Within HSE06, monoclinic sodium stannate (No. 12) is found to have a mean atomic volume of 12.1 A^3/atom. Sr2Pb(AsO4)2 (R-3m) was studied in r²SCAN, where its mean atomic volume equals 14.0 A^3/atom. hexagonal molybdenum phosphide (No. 187) was studied in r²SCAN, where its mean atomic volume equals 14.4 A^3/atom. Experimentally, it has a volume of 14.35 Å³/atom (diffraction). Within r²SCAN, LiZr15N16 (Im-3m) (no spin) is found to have a mean atomic volume of 11.9 A^3/atom. Hf₂AlC MAX phase was studied in r²SCAN, where its mean atomic volume equals 16.5 A^3/atom. Within r²SCAN, hexagonal SrMg₅ (No. 191) is found to have a mean atomic volume of 27.7 A^3/atom. K3Nb6SBr17 (C2/c) was studied in r²SCAN+rVV10, where its mean atomic volume equals 27.5 A^3/atom. cubic thulium phosphide (No. 225) was studied in r²SCAN, where its mean atomic volume equals 21.7 A^3/atom. orthorhombic Nb₄AlC₂ (No. 63) was studied in r²SCAN, where its mean atomic volume equals 14.0 A^3/atom. orthorhombic hafnium carbodiimide (No. 60) was studied in r²SCANh, where its mean atomic volume equals 16.1 A^3/atom. Within r²SCAN+rVV10, tetragonal Sr₂ZnMoO₆ (No. 87) is found to have a mean atomic volume of 12.3 A^3/atom. When it is measured, the volume is 12.46 Å³/atom (diffraction). Within r²SCAN, trigonal Al₃₅GeAs₃₆ (No. 164) is found to have a mean atomic volume of 18.1 A^3/atom. Within HSE06, orthorhombic LiAg₃O₂ (No. 72) is found to have a mean atomic volume of 14.3 A^3/atom. Experiment gives it a volume of 14.10 Å³/atom (diffraction). Within r²SCAN+U, Ni2FeO2(BO3) (Pbam) is found to have a mean atomic volume of 9.4 A^3/atom. In the lab, Ni2FeO2(BO3) (Pbam) shows a volume of 9.38 Å³/atom (diffraction). Within r²SCAN, tetragonal TiNbC₂ (No. 123) is found to have a mean atomic volume of 10.7 A^3/atom. Ba3V2S8 (R-3m) was studied in r²SCAN+rVV10, where its mean atomic volume equals 25.8 A^3/atom. Within r²SCAN+U, orthorhombic aluminium phosphate (No. 62) is found to have a mean atomic volume of 10.1 A^3/atom. Experiment gives AlPO4 (P3221) a volume of 12.88 Å³/atom (298 K, diffraction). rhombohedral barium zirconium borate (No. 148) was studied in HSE06, where its mean atomic volume equals 13.2 A^3/atom. Experimentally, BaZr(BO3)2 (R3c) has a volume of 13.07 Å³/atom (diffraction). monoclinic TiNb₂C₂ (No. 15) was studied in PBEsol, where its mean atomic volume equals 12.6 A^3/atom. Within r²SCAN, orthorhombic Li₄Sr₃P₄ (No. 71) is found to have a mean atomic volume of 20.0 A^3/atom. Within r²SCAN, tetragonal NbW₇ (No. 123) is found to have a mean atomic volume of 16.1 A^3/atom. tetragonal Mn₄Co₃ (No. 139) was studied in r²SCAN, where its mean atomic volume equals 11.9 A^3/atom. monoclinic Pb₂SiSe₄ (No. 14) was studied in r²SCAN+rVV10, where its mean atomic volume equals 28.4 A^3/atom. In the lab, it shows a volume of 27.97 Å³/atom (diffraction). triclinic rhenium ditelluride (No. 2) was studied in r²SCAN+rVV10, where its mean atomic volume equals 26.0 A^3/atom.